DFT results

Sc3CoC4 (space group Immm, no. 71) (biaxial ε_∥ = -2%, (001) plane) was studied in PBE, where its volume equals 11 Å³/atom. As measured, unstrained Sc3CoC4 (Immm) has a volume of 11.11 Å³/atom (293 K, diffraction). Within PBE, TiGa3N4 (space group Pm-3m) is found to have a volume of 10 Å³/atom. Within PBEsol, Ag (space group Fm-3m) (at 9 GPa) is found to have a volume of 16 Å³/atom. In the lab, Ag (Fm-3m) at ambient pressure shows a volume of 17.06 Å³/atom (diffraction). SnSiGe2 (space group P3m1) was studied in MACE-MPA-0 (machine-learned potential), where its volume equals 25 Å³/atom. Sc2YGaAs4 (space group Pmmm, no. 47) (at 5 GPa) was studied in CHGNet 0.3.0 (machine-learned potential), where its volume equals 21 Å³/atom. RbK2MnF7 (space group P4/mbm, no. 127) was studied in PBE+U, where its volume equals 17 Å³/atom. PdNiGe (space group P3m1, no. 156) (biaxial ε_∥ = +0.8%, (0001) plane) was studied in PBE, where its volume equals 14 Å³/atom. strontium plumbate (space group I4/mcm, no. 140) was studied in LAK, where its volume equals 15 Å³/atom. Measurements on SrPbO3 (Pnma) find a volume of 14.54 Å³/atom (diffraction). TaWC2 (space group R-3m) was studied in LDA, where its volume equals 10 Å³/atom. Within GFN1-xTB (tight binding), B6N5P (space group P-6m2, no. 187) (at 2 GPa) (remark: doubtful: it relaxed to a cell whose proportions differ from the given one's by over 8%) is found to have a volume of 10 Å³/atom. Within PET-OMat-S (machine-learned potential), ZrNb5CN5 (space group P3m1) (at 8 GPa) is found to have a volume of 11 Å³/atom. Within rev-vdW-DF2, ordered Ge0.75Si0.25 (space group R3m, no. 160) is found to have a volume of 23 Å³/atom. HfSnTe2Se2 (space group C2, no. 5) (-0.75% strain applied along the [100] axis) was studied in r2SCAN, where its volume equals 37 Å³/atom. ZrNiGe2 (space group Immm, no. 71) was studied in PBE, where its volume equals 17 Å³/atom. Ga4P2AsSb (space group Pmm2, no. 25) (biaxial ε_∥ = +2%, (100) plane) was studied in SevenNet-0+D3(BJ) (machine-learned potential), where its volume equals 23 Å³/atom. CoPd (space group R-3m, no. 166) (-1% strain applied along the [0001] axis) was studied in MACE-MPA-0 (machine-learned potential), where its volume equals 13 Å³/atom.